Q: What does r2SCANh give for In26RhN27 (space group F-43m)?
A: The volume is 15.4 Å3/atom.

Q: What does r2SCAN+rVV10 give for zinc-blende InSb (space group F-43m)?
A: The volume is 34.8 Å3/atom.
Experimentally, it has a volume of 33.85 Å³/atom (diffraction).

Q: What does PBEsol give for rocksalt-derived Mg2NbN3 (space group C2/m)?
A: The volume is 10.3 Å3/atom.

Task: estimate the r2SCAN result for Ag2TeO4 (space group C2/c).
Answer: volume 13.7 Å3/atom